DFT-LDA run on TaAsBr (space group R3m), 2D slab, 3L finished: density of electronic states g(E) within roughly 0.2 eV on either side of the Fermi level = 0.993 states/eV per atom
Buckingham (force field) run on rutile TiO₂ finished: atomic volume = 10.1 Å³/atom [lab value: volume 10.40 Å³/atom (diffraction)]